A-site-ordered perovskite SmCu3Fe4O12: calculated and measured properties

### Volume
| source | value | notes |
|---|---|---|
| DFT (r2SCAN) | 9.73 Å³/atom | calculated |
| r2SCAN+U | 10.07 Å³/atom | calculated |
| experiment | 9.88 Å³/atom | 300 K, diffraction |
| experiment | 10.03 Å³/atom | 100 K, diffraction |